## orthorhombic N2 Ta1 W1 (Imm2)
DFT (PBE) results
density of states within about 0.2 eV of the Fermi energy: 0.366 states/eV per atom

## (010) orthorhombic Ge1 Ni2 Si1 surface (Pmc2_1), 5.7 Å thin film
r2SCAN meta-GGA results
work function Φ: 4.45 eV

## InNbO4 (P2/c), (001) surface, 10.3 Å film
LAK results
CBM depth below vacuum: 3.85 eV

## monoclinic Ir1 Pt3 Si4 (Pm), substitutional Ga impurity at the Pt site (Ga_Pt) (site 2 of 3), 16.7% Ga-doped
BLYP results
density of states within about 0.4 eV of the Fermi energy: 0.254 states/eV per atom

## MoSeTe, neutral Te-on-Se antisite (site 1 of 2) in a sheet, 36-atom cell
r2SCAN meta-GGA results
remark: doubtful
CBM depth below vacuum: 4.94 eV

## (111) antifluorite Li2Te surface, 14.9 Å thin film
DFT (PBE) results
calculated min. direct gap: 3.143 eV

## (10-10) trigonal Cd1 Mn1 Te2 surface (P-3m1), 11.0 Å thin film
DFT (PBEsol) results
remark: not the ground state
calculated band gap E_g: 0.00 eV
expt.: bulk Cd1 Mn1 Te2 (alloy, F-43m): band gap 2.2 eV (293 K, optical absorption edge)

## TiHfCN (R3m), (11-20) surface, 6.3 Å film
DFT (PBE) results
specific surface energy: 2.99 J/m^2

## tetragonal Hf1 O4 Ti1 (P-42_1m)
SevenNet-l3i5 (machine-learned potential) results
atomic volume: 11.7 Å³ per atom

## PdSi (P4/nmm), (001) surface, 5.0 Å film
DFT (PBE) results
remark: doubtful
density of states within about 0.2 eV of the Fermi energy: 0.280 states/eV per atom

## Ga4SeS3 (Imm2), neutral Se vacancy, 32-atom cell, from the pure elements
PBE+D3 results
remark: doubtful: it includes the strain energy of another functional's geometry
E_form: 2.62 eV

## CrMoN2 (P3m1)
DFT-LDA results
remark: doubtful
density of states within about 0.4 eV of the Fermi energy: 0.585 states/eV per atom

## rhombohedral As1 B2 Sb1 (R3m)
PBE+D4 results
enthalpy of formation: 0.25 eV atom⁻¹

## (11-20) rhombohedral Al2 As2 In3 P3 surface (R3m), 6.1 Å thin film
DFT (PBEsol) results
mean nearest-neighbour (NN) spacing: 2.445 Å
film thickness (nucleus to nucleus): 4.884 Å
shortest interatomic distance: 2.323 Å

## zinc-blende AlAs (F-43m), (110) surface, 10.1 Å film
HSE06@PBE results
calculated min. direct gap: 1.978 eV
expt.: bulk AlAs (F-43m): smallest direct gap 3.13 eV (Γ point)

## NiCo3Si8 (Cmmm), neutral Si interstitial, 24-atom cell, from the pure elements
MACE-MPA-0 (machine-learned potential) results
E_form: 3.22 eV

## (100) C38-type MnAlGe surface, 5.8 Å thin film
DFT (PBEsol) results
remark: doubtful
electron spin polarization in an energy window around E_F: -22.86 %

## tetragonal Al1 As4 Ga3 (P-4m2), neutral Ga vacancy (V_Ga) (site 2 of 2), +1% biaxial (001) strain, 32-atom supercell, elemental reference states
MS2 results
remark: doubtful: it includes the strain energy of another functional's geometry
E_form: 3.62 eV

## MoSSe (P-6m2), neutral Se-on-S antisite, under +2% of biaxial strain in the (0001) plane, 24-atom cell, from the pure elements
rSCAN results
remark: doubtful: it includes the strain energy of another functional's geometry
E_form: 0.30 eV

## Ga3Al2As2Sb3 (R3m)
PET-MAD-S 1.6 (machine-learned potential) results
remark: without LO-TO splitting
maximum zone-center phonon frequency (no LO-TO splitting): 362 cm-1

## hexagonal Sn6 V6 Y1 (P6/mmm)
DFT (PBEsol) results
atomic volume: 18.2 Å³ per atom

## (100) monoclinic Pb6 S5 Se1 surface (C2/m), 19.2 Å thin film
r2SCAN meta-GGA results
CBM depth below vacuum: 4.01 eV

## (001) monoclinic Co2 Ge1 S2 Se1 surface (P2_1), 16.6 Å thin film
DFT (PBEsol) results
valence band maximum below the vacuum level: 5.08 eV

## trigonal Al1 Ga1 In1 P3 (P3m1)
DFT (PBE) results
effective mass of electrons: 0.12 m_e